r2SCAN+rVV10 predicts that BaCu2In (R-3m, rhombohedral) has a formation energy of -0.19 eV per atom.

DFT-HSE06 gives SnSi11 (P-4m2) (on the lattice of GeSi11) a calculated band gap of 0.77 eV.

PET-OMat-S+D3(BJ) (machine-learned potential) predicts that marcasite-type ruthenium diarsenide has a mean lattice thermal conductivity at 300 K of 35.25 W/(m K) and a mean lattice thermal conductivity at 300 K with a single isotope of each element of 37.44 W/(m K). When it is measured, the thermal conductivity is 16 W/(m K) (polycrystal, 295 K, laser flash).

r2SCAN+D3(BJ)-ATM predicts that At3CaRb (P63/mmc, hexagonal) (on the lattice of CsCaAt3) has a mean electronic relative permittivity of 3.555, a long-wavelength refractive index (mean over directions) of 1.885 and a birefringence (extraordinary less ordinary index) of -0.004.

AM05 predicts that Mo3Cr5 (P4/mmm) has a formation energy of 0.08 eV per atom.

DFT-HSE06 gives Cd2Mg2SSe5Zn2 (C2, monoclinic) a calculated smallest direct gap of 2.378 eV.

WC predicts that Mg2RuGa3 (R-3m) (-3% biaxial strain in the (0001) plane) has a calculated band gap of 0.00 eV.

vdW-DF-C09 gives LaPd5Sn2 (I4/mmm, tetragonal) (remark: doubtful: it includes the strain energy of another functional's geometry) a formation energy of -0.54 eV per atom.

AM05 predicts that BrCs2IORb2 (I4mm, tetragonal) (remark: doubtful) has a mean electronic relative permittivity of 2.895 and a long-wavelength refractive index (mean over directions) of 1.701.

DFT-PBEsol predicts that Al2Ga5P3Sb4 (R3m, rhombohedral) (at 3 GPa) (remark: without LO-TO splitting) has a highest zone-center phonon of 452 cm⁻¹.

MS-PBEl predicts that As2In4NP (R3m, rhombohedral) (remark: doubtful: it includes the strain energy of another functional's geometry) has a formation energy of 0.03 eV per atom.

DFT-r2SCAN predicts that Pb2ZrTiO6 (PZT 50/50) (Pm, monoclinic) has a formation energy of -2.57 eV per atom.

DFT-r2SCAN gives hexagonal zinc(II) selenide (+1% uniaxial strain along [11-20]) a lowest optical phonon at the zone centre (negative if imaginary) of 54.51 cm⁻¹, a mean electronic relative permittivity of 6.302 and a long-wavelength refractive index (mean over directions) of 2.510. As measured, unstrained ZnSe (F-43m) has an electronic permittivity of 5.7 and a refractive index of 2.62 (average index, visible).

GW (G0W0@PBEsol) gives CsKNa4Rb2Te4 (I4mm, tetragonal) a calculated band gap of 3.27 eV.

DFT (LDA) predicts that LaAgO (P4/nmm) (remark: without LO-TO splitting) has a highest zone-center phonon of 459 cm⁻¹.

DFT-PBEsol predicts that CaInP (P3m1) has a formation energy of -0.67 eV per atom.

DFT-HSE06 gives NiGaSn (F-43m) a density of states within about 0.2 eV of the Fermi level of 0.254 states/eV per atom and a mean Fermi velocity of 12.85 10⁵ m/s.

PET-OMat-S (machine-learned potential) predicts that AlSe3TeTlZn (P1, triclinic) has a volume of 28.7 Å³ per atom.

HSE06+D3 predicts that BaSeSO6 (R3) (-0.8% biaxial strain in the (0001) plane) has a lattice constant a of 6.343 Å, a lattice constant c of 17.32 Å, a density of 2.843 g/cm³, a mean distance to the nearest neighbour of 1.655 Å, a shortest distance from S to its first shell of neighbours of 1.437 Å and a longest distance from S to its first shell of neighbours of 1.437 Å.

DFT-r2SCAN gives Cd2HgMgS4 (Amm2, orthorhombic) a lowest optical phonon at the zone centre (negative if imaginary) of 26.97 cm⁻¹.

DFT-PBEsol gives MgSc2ZrO6 (R3) (remark: doubtful) a hole mass (harmonic mean over directions) of 2.764 m_e.

r2SCAN+rVV10 gives Hf3TiSe5Te3 (P3m1) (at 2 GPa) a calculated band gap of 0.00 eV.

r2SCAN+rVV10 gives IrSn2 (I4/mcm) a density of states within about 0.2 eV of the Fermi level of 0.327 states/eV per atom.

HISS gives CoO8S2Sr (C2/m, monoclinic) a magnetic moment of 0.25 μB per atom.